Calculated properties

Compound, Space group, Case, experiment, Theory, Remark, Highest phonon wavenumber at q = 0 (without LO–TO splitting) [cm^-1]
Ba2LaRuO6, P-1, -, -, DFT-r2SCAN, not the ground state; without LO-TO splitting, 740
BaAl2O4, P6322, "+1.5% uniaxial strain along [1-100], other dimensions held", -, rigid-ion Morse (force field), without LO-TO splitting, 903
SrMg5As4, P-3m1, -, -, DFT-r2SCAN, without LO-TO splitting, 292
Sc2PAs, R-3m, -, -, DFT-r2SCAN, without LO-TO splitting, 308
BeZnS2, Pmc21, -, -, DFT-PBEsol, without LO-TO splitting, 584
Si3C2, Cm, +0.8% biaxial strain in the (001) plane, -, PET-OMAD-S (machine-learned potential), without LO-TO splitting, 980
AlB7N8, P3m1, -, -, DFT-r2SCAN, without LO-TO splitting, 1279
CdSc4P4S, R3m, -, -, DFT-r2SCAN, without LO-TO splitting, 398
Ba2InPO6, Fm-3m, -, -, DFT-PBEsol, without LO-TO splitting, 738
cinnabar-phase CdTe, -, -, CdTe (F-43m): highest zone-centre phonon = 141 cm⁻¹ (Raman scattering), DFT-PBEsol, without LO-TO splitting, 170
RuNi2Ge4, R-3m, -, -, DFT-r2SCAN, without LO-TO splitting, 254
TaV3CN, Cm, -, -, PET-OMat-S (machine-learned potential), without LO-TO splitting, 705
Ga4AlN4As, I-4m2, -, -, DFT-r2SCAN, without LO-TO splitting, 676
Mg2ZnPb3Se3Te3, P31m, -, -, DFT-PBEsol, without LO-TO splitting, 238
Ga4PN2Sb, P-4m2, -, -, DFT-PBEsol, without LO-TO splitting, 508
LiIrS2, P-3m1, -, -, r2SCAN+D3(BJ)-ATM, without LO-TO splitting, 347